Computed values

According to HSE06, a (0 0 1) slab of FeTi2O5 (iron dititanate) (space group Cmcm) (t_film = 5.0 Å) has a largest spin moment on one atom of 3.531 μB.
At the TASK level, Li4IrO4 (1 1 0) (space group I4/m) (t_film = 10.1 Å) (remark: not the ground state) shows a largest spin moment on one atom of 1.894 μB.
According to r2SCAN+D3(BJ)-ATM, KGeVCl6 (space group P312) has a largest spin moment on one atom of 2.086 μB.
At the PBEsol+U+D3(BJ) level, the (100) surface of NaNpCO5 (space group Pmn21) (4.9 Å film) shows a largest spin moment on one atom of 1.478 μB.
At the HISS level, VCl2I (space group Amm2) shows a largest spin moment on one atom of 1.873 μB.
Experimentally, CeAgGe (P63mc) has an ordered moment of 1.6 μB (for Ce, neutron powder diffraction). According to PBEsol+D3(BJ), CeAgGe (space group P63mc) has a largest spin moment on one atom of 0.790 μB.
At the PBEsol level, the (001) surface of UGeO4 (space group I41/a) (5.5 Å film) shows a largest spin moment on one atom of 1.968 μB.
At the mBEEF level, Sr2MnTe2F2 (space group P-4m2) shows a largest spin moment on one atom of 4.341 μB.
At the HSE06 level, a (100) thin film of Ta4Rh5 (~8 Å thick ({110} of the parent cubic lattice), outermost Rh replaced by Co) (remark: doubtful) shows a largest spin moment on one atom of 1.862 μB.
According to r2SCAN, ordered Li2MnBr3.75Cl0.25 (space group Imm2) has a largest spin moment on one atom of 4.608 μB.
According to r2SCAN, orthorhombic europium trifluoride (0 1 0) (t_film = 10.5 Å) has a largest spin moment on one atom of 5.964 μB.
At the r2SCAN level, NaGdSe2 (space group R-3m) shows a largest spin moment on one atom of 7.020 μB.